Simulation summary

compound  space group  system  expt.  theory  remark  result
SRO  Pnma  biaxial ε$_∥$ = +1.2%, (100) plane  -  DFT-PBEsol  -  density of states within about 0.4 eV of the Fermi level 0.839 states/eV per atom; energy relative to the unstrained cell 2.351 meV/atom; mean in-plane stress, positive in tension 2.962 GPa
GeSi$_2$N$_4$  Pm  uniaxial strain ε = +1.5% along [100]  -  optB88-vdW  -  theoretical smallest direct gap 3.971 eV
MoRh intermetallic  R$\bar{3}$m  -  -  DFT (r2SCAN)  -  density of states within about 0.2 eV of the Fermi level 0.887 states/eV per atom; mean Fermi velocity 6.121 10⁵ m/s
cubic perovskite lead metastannate  -  -  PbSnO3 (Fd-3m): volume = 15.39 Å³/atom (diffraction)  DFT-PBE  -  volume 14 Å³/atom
Ag$_3$AsSe$_3$  R3c  at 6 GPa  Ag3AsSe3 (R3c) at ambient pressure: volume = 23.06 Å³/atom (diffraction)  PET-MAD-S 1.6 (machine-learned potential)  -  volume 20 Å³/atom
Mn$_4$Pd$_7$Ge$_6$ (manganese palladium germanide)  Im$\bar{3}$m  -  -  DFT-PBE  -  largest spin moment on one atom 4.000 μB
2H-molybdenum ditelluride  P6$_3$/mmc  uniaxial strain ε = +1% along [11$\bar{2}$0]  -  r2SCAN+rVV10  -  energy relative to the unstrained cell 0.857 meV/atom; uniaxial stress, positive in tension 1.132 GPa
Ni$_6$In$_2$BiSb (nickel indium bismuth antimonide)  Pmm2  biaxial ε$_∥$ = +1%, (100) plane  -  PET-OMat-S (machine-learned potential)  -  volume 16 Å³/atom
paraelectric lithium niobate  -  -  -  SevenNet-l3i5 (machine-learned potential)  -  lowest optical phonon at the zone centre (negative if imaginary) -201.8 cm⁻¹
CdSiSb2  P4/mmm  on the lattice of ZnSiSb2  -  DFT (r2SCAN)  -  density of states within about 0.2 eV of the Fermi level 0.442 states/eV per atom
Hf2Ag  I4/mmm  +3% biaxial strain in the (001) plane  -  DFT (LDA)  doubtful: differences from other cells or methods may come from unequal k-meshes, smearings or other settings  lowest optical phonon at the zone centre (negative if imaginary) 110.6 cm⁻¹
Li$_2$LuIn intermetallic  Fm$\bar{3}$m  -  -  r2SCAN+rVV10  -  density of states within about 0.2 eV of the Fermi level 0.194 states/eV per atom; mean Fermi velocity 4.440 10⁵ m/s